{"compound": "tetragonal potassium mercury tin selenide (K2HgSnSe4)", "space_group": "#121", "system": "-3% (001) biaxial strain", "method": "DFT-r2SCAN", "remark": "without LO-TO splitting", "top optical phonon [cm-1]": 241}
{"compound": "SrZn2F6", "space_group": "C2/m", "system": "-1.2% biaxial strain in the (001) plane", "method": "DFT-r2SCAN", "remark": "without LO-TO splitting", "top optical phonon [cm-1]": 469}
{"compound": "monoclinic AgCNS", "method": "DFT-r2SCAN", "remark": "doubtful: it relaxed to a cell whose proportions differ from the given one's by over 8%; without LO-TO splitting", "top optical phonon [cm-1]": 2184, "experiment": "highest zone-centre phonon 2150 cm⁻¹ (powder, Raman)"}
{"compound": "monoclinic indium telluride (In2Te5)", "space_group": "#12", "system": "uniaxially strained by +2.25% along [010]", "method": "r²SCAN+D3(BJ)", "remark": "without LO-TO splitting", "top optical phonon [cm-1]": 201}
{"compound": "tetragonal B2NP", "space_group": "#115", "method": "PET-OMat-S (machine-learned potential)", "remark": "without LO-TO splitting", "top optical phonon [cm-1]": 942}
{"compound": "cubic intermetallic Nb6PtSn", "space_group": "#200", "method": "PET-MAD-S 1.6 (machine-learned potential)", "remark": "without LO-TO splitting", "top optical phonon [cm-1]": 239}
{"compound": "tetragonal scandium silver molybdenum oxide (ScAgMo2O8)", "space_group": "#119", "system": "at 7.5 gigapascals", "method": "DFT-r2SCAN", "remark": "without LO-TO splitting", "top optical phonon [cm-1]": 978}
{"compound": "tetragonal lutetium sodium gallium sulfide (LuNa2GaS4)", "space_group": "#82", "method": "DFT-r2SCAN", "remark": "without LO-TO splitting", "top optical phonon [cm-1]": 355}
{"compound": "cubic intermetallic Ta3Ga", "space_group": "#223", "method": "PET-OMAD-S (machine-learned potential)", "remark": "without LO-TO splitting", "top optical phonon [cm-1]": 229}
{"compound": "KIrS2", "space_group": "R3m", "method": "DFT-r2SCAN", "remark": "without LO-TO splitting", "top optical phonon [cm-1]": 348}
{"compound": "InSbS3", "space_group": "Cmc21", "method": "rVV10", "remark": "without LO-TO splitting", "top optical phonon [cm-1]": 293}
{"compound": "monoclinic Co2NiSi3P6", "space_group": "#5", "system": "-2.4% (010) biaxial strain", "method": "DFT-PBEsol", "remark": "without LO-TO splitting", "top optical phonon [cm-1]": 526}
{"compound": "monoclinic francium cesium potassium chloride (Fr2CsK3Cl6)", "space_group": "#12", "method": "DFT-r2SCAN", "remark": "without LO-TO splitting", "top optical phonon [cm-1]": 145}
{"compound": "MgCdO2", "space_group": "R-3m", "method": "DFT-r2SCAN", "remark": "without LO-TO splitting", "top optical phonon [cm-1]": 518}
{"compound": "CaIn2O4", "space_group": "Cmcm", "system": "+1% biaxial strain in the (100) plane", "method": "DFT-PBEsol", "remark": "without LO-TO splitting", "top optical phonon [cm-1]": 592}
{"compound": "trigonal CsKSbF6", "space_group": "#156", "system": "at the lattice parameters of CsKBiF6", "method": "SevenNet-0 (machine-learned potential)", "remark": "without LO-TO splitting", "top optical phonon [cm-1]": 467}